C6H16Cl2CuN8O2S2 (P21/c): calculated and measured properties

### Volume
| source | value | notes |
|---|---|---|
| r²SCAN+rVV10 | 10.25 Å³/atom | calculated |
| measured | 10.73 Å³/atom | 298 K, diffraction |